According to r²SCAN, substitutional manganese on the titanium site (6-fold site) in orthorhombic Fe<sub>4</sub>Ti<sub>3</sub>P<sub>4</sub> in Immm (sublattice concentration 1/9) (remark: doubtful: the cells may be in different spin or electronic states, so their differences needn't come from the stated change) has a DOS near E<sub>F</sub> (about ±0.4 eV) of 0.615 states/eV per atom, a spin polarisation of the electronic states near the Fermi level of -15.54 % and a M<sub>tot</sub> per cell of 9.198 μ_B.
At the r²SCAN level, a neutral missing manganese atom in trigonal SnMn<sub>2</sub>F<sub>6</sub> in P-31m (27 atoms per supercell, pure elements as reference) shows a formation energy of 2.40 eV.
According to TASK, monoclinic Ga<sub>4</sub>In<sub>2</sub>P<sub>5</sub>Sb in Cm has a calculated largest E<sub>g</sub> near the Fermi energy of 1.365 eV and a calculated occupied-unoccupied gap of 1.365 eV.
According to SOGGA11, substitutional gallium on the platinum site (6-fold site) in trigonal NiPt<sub>4</sub>La in P-31m (sublattice concentration 1/24) (remark: doubtful: it includes the strain energy of another functional's geometry) has a substitutional energy of -0.84 eV.
At the PBEsol level, a neutral yttrium antisite on the vanadium site in tetragonal Pd<sub>9</sub>V<sub>2</sub>Y in P4/mmm (calculated in a cell of 24 atoms) shows a max. displacement of host atoms of 0.117 Å.
According to r2SCAN+SOC, a neutral missing copper atom in rhombohedral Cu<sub>3</sub>Au<sub>2</sub> in R-3m (calculated in a cell of 35 atoms) has a DOS near E<sub>F</sub> (about ±0.4 eV) of 0.290 states/eV per atom.
According to PBEsol, an anti-rutile Ti<sub>2</sub>N(101) slab (7.7 Å thick film) has a specific surface energy of 2.82 J/m^2.
At the PET-OMat-S (machine-learned potential) level, CaSc4Zn5 in P4/mmm shows a K<sub>0</sub> of 63 GPa.
According to SevenNet-l3i5 (machine-learned potential), triclinic Ru<sub>4</sub>YAs<sub>10</sub>P<sub>2</sub> in P1 has a G<sub>VRH</sub> of 32.46 GPa, a Young's modulus (Voigt–Reuss–Hill average) of 89.60 GPa, an ω<sub>max</sub>(Γ) of the simulation cell of 340.9 1/cm, a mixing enthalpy with respect to Im-3 YRu<sub>4</sub>P<sub>12</sub> and Im-3 YRu<sub>4</sub>As<sub>12</sub> of -4.832 meV atom⁻¹, a Poisson's ratio (Voigt–Reuss–Hill average) of 0.380 and a polycrystalline longitudinal sound velocity of 4.879 km s⁻¹.
According to MS-PBEl, a hexagonal Co<sub>3</sub>Rh(0001) slab in P6<sub>3</sub>/mmc (8.1 Å thick film) has a magnetization M of 1.64 μB per atom.
At the r2SCAN+SOC level, a neutral missing niobium atom (site 1 of 3) in trigonal ordered HfTa<sub>0.5</sub>Nb<sub>1.5</sub>N<sub>3</sub> in P3m1 (48 atoms per supercell, pure elements as reference) (remark: doubtful: it includes the strain energy of another functional's geometry) shows a formation energy of 2.78 eV.
At the r²SCAN level, Sn substituting for Mn (4-fold site) in LaMn7O12 in Im-3 (1 in 14) shows a cell length a of 7.511 Å, an average distance from the dopant site to its 4 nearest neighbors of 2.020 Å and a lattice volume change on a per-atom basis of 2.181 %.
According to RPA@r2SCAN, tetragonal SiS<sub>2</sub> has an enthalpy of formation of -0.86 eV per atom. Experiment gives SiS2 (Ibam) a formation enthalpy of -250 kJ/mol, or -0.88 eV/atom (298 K, thermochemical tables).
According to HSE12, an orthorhombic PdRbCsSe<sub>2</sub>(010) slab in Imm2 (15.2 Å thick film) has an electron affinity χ of 2.94 eV.
According to HSE06, a neutral missing palladium atom (8-fold site) in rhombohedral In<sub>4</sub>Pd<sub>3</sub>Pt in R-3m (32 atoms per supercell, pure elements as reference) (remark: doubtful: it includes the strain energy of another functional's geometry) has a formation energy of 1.44 eV.
According to MACE-MPA-0+D3(BJ) (machine-learned potential), monoclinic ordered InSe<sub>0.625</sub>S<sub>0.375</sub> in Cm has a volume of 29.2 A^3/atom.